First-principles data

CsSrCl3 (space group Cm), +1.5% uniaxial strain along [100], other dimensions held
functional: GGA-PBEsol
calculated lowest direct bandgap: 5.122 eV

NbBiBr8 (space group #12), (001) biaxial strain, ε∥ = +1.5%, ε⊥ = 0
functional: DFT-LDA
calculated lowest direct bandgap: 0.475 eV

HfAl2BaO6 (space group #121), in the SrAl2HfO6 lattice
functional: GGA-PBE
calculated lowest direct bandgap: 3.495 eV

Bi2O2Se (space group I4/mmm), -1.5% uniaxial strain along [001]
functional: revPBE
calculated lowest direct bandgap: 1.517 eV

MoWS2Te2 (space group #187), P = 2 GPa
functional: PBE+D3(BJ)
remark: doubtful: the gap is so narrow that the bands may be crossed or inverted
calculated lowest direct bandgap: 0.407 eV

AlAuF4 (space group #65)
functional: HSE06@PBE
calculated lowest direct bandgap: 2.376 eV

InAl2P2As (space group P3m1), +2.25% shear strain between [1-100] and [11-20]
functional: GW (G0W0 from PBE)
calculated lowest direct bandgap: 1.302 eV

AlGa2Sb3 (space group #119)
functional: DFT-LDA
calculated lowest direct bandgap: 0.435 eV

TlCsI2 (space group #123)
functional: HSE06@PBE
calculated lowest direct bandgap: 3.651 eV

cubic ZnS
functional: B3LYP
calculated lowest direct bandgap: 3.547 eV
experiment: band gap = 3.7 eV (zincblende, 300 K)

Sc2SeTe2, atomically thin sheet, uniaxial strain εyy = +1.2%, y in-plane and ⊥ shortest lattice vector
functional: GGA-PBEsol
calculated lowest direct bandgap: 0.987 eV

BiNaS2 (space group #166), (0001) biaxial strain, ε∥ = -1.5%, ε⊥ = 0
functional: HSE06@PBE
calculated lowest direct bandgap: 2.279 eV
experiment: BiNaS2 (alloy, Fm-3m): band gap = 1.4 eV (nanostructure, optical absorption)

ordered Ga0.5Al0.5Sb (space group #156), uniaxially strained by -0.75% along [11-20]
functional: revTPSS
calculated lowest direct bandgap: 0.424 eV

K2As2SnS6 (space group #147), uniaxially strained by +1.5% along [11-20]
functional: GGA-PBE
calculated lowest direct bandgap: 1.619 eV

1T-SnSSe
functional: r²SCAN
calculated lowest direct bandgap: 1.635 eV

PbI2, atomically thin sheet
functional: GGA-PBEsol
calculated lowest direct bandgap: 2.816 eV